First-principles data

r²SCAN run on Mn3N [P6322] (remark: not the ground state; doubtful; without LO-TO splitting) finished: highest-frequency Γ mode without LO–TO splitting = 518 1/cm
GFN1-xTB (tight binding) run on wurtzite indium arsenide, under uniaxial strain of +2% in the [11-20] direction (remark: without LO-TO splitting) finished: highest-frequency Γ mode without LO–TO splitting = 231 1/cm [experiment: InAs (P63mc): highest zone-centre phonon = 217.2 cm⁻¹ (nanostructure, 78 K, Raman scattering)]
r²SCAN run on Au2CdSiSeTe3 [Cm], same cell size and shape as Ag2CdSiSeTe3 (remark: without LO-TO splitting) finished: highest-frequency Γ mode without LO–TO splitting = 353 1/cm
GAM run on ordered Sn0.8Ge0.2Te [R-3m] (remark: without LO-TO splitting) finished: highest-frequency Γ mode without LO–TO splitting = 120 1/cm
PBEsol0 run on calcium zirconate (CaZrO3) [R3c] (remark: without LO-TO splitting) finished: highest-frequency Γ mode without LO–TO splitting = 796 1/cm
PET-OMat-S (machine-learned potential) run on Ca2Mg3Pd2 [C2/m], +2% biaxial strain in the (001) plane (remark: without LO-TO splitting) finished: highest-frequency Γ mode without LO–TO splitting = 271 1/cm
GGA-PBEsol run on ZnSc2InN [P4/mmm], same cell size and shape as MgSc2InN (remark: without LO-TO splitting) finished: highest-frequency Γ mode without LO–TO splitting = 374 1/cm
HSE run on Ba4BiTe2Br [I4/mmm], on the lattice of Sr4BiTe2Br (remark: without LO-TO splitting) finished: highest-frequency Γ mode without LO–TO splitting = 141 1/cm